formula & space group & case & experiment & method & result \\
\hline
tetragonal NaMg$_{2}$RhPd$_{2}$ & P4/mmm, tetragonal & - & - & r²SCAN & r2SCAN square-wire resistivity ρ (w = 8 nm, T = 300 K) 15.5 μΩ-cm \\
Sn2OF2 & C2/m & - & volume = 18.87 Å³/atom (diffraction) & r2SCAN+rVV10 & atomic volume 18.0 Å3/atom \\
Ta5SeS & I4mm & - & - & r²SCAN & ρ 13.11 g/cm³; E$_{coh}$ per atom 6.98 eV/atom; total DOS at the Fermi energy 0.613 per eV per atom \\
CaAg2 & Imma & - & - & r²SCAN & ρ 6.15 g/cm³; decomposition energy (negative if stable) -27 meV/atom; E$_{coh}$ per atom 2.89 eV/atom; total DOS at the Fermi energy 0.36 per eV per atom \\
orthorhombic cesium tribromide & Pnma, orthorhombic & - & formation enthalpy = -432.6 kJ/mol (298.15 K, National Bureau of Standards evaluation of measurements) & r²SCAN & heat of formation -1.10 eV/atom \\
cubic Cs$_{2}$BiGaBr$_{6}$ & Fm$\bar{3}$m, cubic & - & - & HSE & calculated VBM–CBM gap 0.89 eV \\
monoclinic Zn$_{3}$PICl$_{2}$ & Pm, monoclinic & - & - & r2SCAN+rVV10 & heat of formation -0.84 eV/atom \\
cubic RbSiBO$_{4}$ & F$\bar{4}$3m, cubic & temperature: 300 & - & PET-MAD, anharmonic (SCPH), static frequency at 300 K, on a structure that the potential relaxed and DFT didn't & static SCPH frequency of the lowest zone-center optical mode at room temperature using an MLIP 100 cm⁻¹ \\